A neutral missing sulfur atom (v_S) (site 1 of 6) in ordered HgS0.75Se0.25 (P3m1, No. 156) (48-atom cell, chemical potentials of the pure elements) was studied in PET-OMat-S+D3(BJ) (machine-learned potential), where its defect formation enthalpy ΔHf equals 1.2 eV.

Within r²SCAN, the (100) surface of Sr8Ca (I4/mmm, No. 139) (t_film = 12.4 Å) is found to have a work function Φ of 2.6 eV.

The (11-20) surface of NaHS (R3m, No. 160) (t_film = 19.9 Å) was studied in LDA, where its electron affinity χ equals 2.7 eV.

Within r²SCAN, a sheet of CaS2O6 is found to have an a-axis length of 5.655 angstrom and a thickness d from the bottommost to the topmost atom of 2.850 angstrom.

Ag2GaBO4 (I-4, No. 82) was studied in PBEsol, where its lowest optical phonon frequency at Γ (imaginary shown as negative) equals 54.74 cm^-1.

Pt5SSe5Te4 (P3m1) was studied in rVV10, where its N(E) within ~0.4 eV of EF equals 0.359 states/eV per atom.

Within r2SCAN+SOC, the (10-10) surface of ScCuIn (P-62m, No. 189) (t_film = 19.0 Å) (remark: doubtful: it includes the strain energy of another functional's geometry) is found to have a surface formation energy of 1.5 J/m².

The (11-20) surface of CdHgSSe (P3m1) (4.2 Å film) was studied in r²SCAN, where its ionisation energy equals 6.0 eV.

A lutetium substitutional on titanium (Lu_Ti) in Ti3Ni4 (R-3, No. 148) (substituted fraction x = 1/12) was studied in HSE06, where its ΔE_sub equals 0.3 eV.

A neutral missing germanium atom (v_Ge) (site 3 of 5) in ordered Si0.5Ge2.5N4 (Pm, No. 6) (28-site supercell) was studied in r²SCAN (remark: doubtful), where its calculated widest DOS gap near the Fermi level EF equals 1.124 eV.

A carbon substitutional on silicon (C_Si) in thortveitite (Sc2Si2O7) (substituted fraction x = 1/6) was studied in PBEsol, where its ΔE_sub equals 6.0 eV.

The (110) surface of TaMoNiAl (F-43m, No. 216) (t_film = 10.8 Å) was studied in HSE06 (remark: doubtful: it includes the strain energy of another functional's geometry), where its surface formation energy equals 2.5 J/m².

An aluminum substitutional on silicon (Al_Si) in V3C2Si (P6_3/mmc, No. 194) (substituted fraction x = 1/8) was studied in r²SCAN, where its a-axis length equals 2.915 angstrom, its unit-cell parameter c equals 17.10 angstrom, its ⟨d⟩ from the doped site to its 6 NNs equals 2.636 angstrom and its change in average atomic volume equals 0.371 %.

Within MACE-MPA-0 (machine-learned potential), an indium substitutional on aluminum (In_Al) (site 6 of 7) in Al7P5As2 (Cm, No. 8) (substituted fraction x = 1/21) is found to have a ΔE_sub of 0.9 eV.

Ni5PtAl2 (I4/mmm, No. 139) was studied in r²SCAN, where its compression modulus equals 208 GPa.

A chlorine substitutional on sulfur (Cl_S) (site 1 of 2) in CrS2 (R3m, No. 160) (substituted fraction x = 1/32) was studied in rVV10, where its calculated energy separation between the highest filled and lowest empty states equals 0.000 eV.

A neutral Cl vacancy (site 3 of 4) in Li3CuCl4 (R3m) (32-atom cell) was studied in DD-RSH-CAM, where its calculated energy separation between the highest filled and lowest empty states equals 2.390 eV, its total magnetic moment per cell equals 1 Bohr magnetons and its largest on-site spin moment equals 0.039 Bohr magnetons.

A tin substitutional on indium (Sn_In) in TiIrRhIn (I-4m2, No. 119) (substituted fraction x = 1/8) was studied in LDA (VWN), where its N(E) within ~0.4 eV of EF equals 0.426 states/eV per atom.

La4PdSn3 (Pmm2) was studied in r2SCAN+SOC, where its N(E) within ~0.4 eV of EF equals 0.794 states/eV per atom.

HfNbSeSTe2 (P1, No. 1) was studied in r2SCAN+D3(BJ), where its enthalpy of mixing ΔH_mix from the Cm end members HfNbSe2Te2 and HfNbS2Te2 equals 1.556 meV atom⁻¹.

Within LDA, the (11-20) surface of VCu2 (P6/mmm, No. 191) (t_film = 8.3 Å) is found to have a work function Φ of 5.3 eV.

Pt substituting for Ag (12-fold site) in Ag3Cu4 (I4/mmm) (1 in 15) was studied in r²SCAN, where its a-axis length equals 2.848 angstrom, its unit-cell parameter c equals 23.97 angstrom, its ⟨d⟩ from the doped site to its 12 NNs equals 2.867 angstrom and its change in average atomic volume equals -0.571 %.

Within HSE06, Zr2NbMoS8 (Imm2, No. 44) is found to have a N(E) within ~0.4 eV of EF of 0.158 states/eV per atom.

CsCu5Se3 (Pmma, No. 51) was studied in r²SCAN, where its a-axis length equals 10.07 angstrom, its unit-cell parameter b equals 4.044 angstrom, its unit-cell parameter c equals 9.114 angstrom, its ρ equals 6.154 g cm⁻³, its average distance from each atom to its closest neighbor equals 2.532 angstrom and its shortest interatomic distance d_min equals 2.360 angstrom. Measurements on it find a = 9.991, b = 4.098, c = 9.007 Å (300 K, diffraction, on the paper's own axes).